Computed values

Task: estimate the r²SCAN+U (on a learned potential's structures, which DFT didn't relax again where its forces were small, with any size correction from that potential's own relaxations) result for double perovskite NiMnSc$_2$O$_6$ (remark: here with no correction for the supercell's size).
Answer: V_O hopping barrier E$_{mig}$ for the easiest percolating pathway 0.89 eV

Task: estimate the r²SCAN+rVV10 result for La$_3$TiBi$_5$ in P6$_3$/mcm.
Answer: magnetic moment 0.00 μ_B/atom

Task: estimate the DFT (r2SCAN) result for BaZn$_2$(PO$_4$)$_2$ in P2$_1$/c.
Answer: mean atomic volume 14.8 Å³ per atom
Experiment gives BaZn2(PO4)2 (P21/c) a volume of 14.78 Å³/atom (diffraction).

Task: estimate the DFT (r2SCAN) result for Dy$_5$InAl$_2$ in I4/mcm.
Answer: mean atomic volume 27.4 Å³ per atom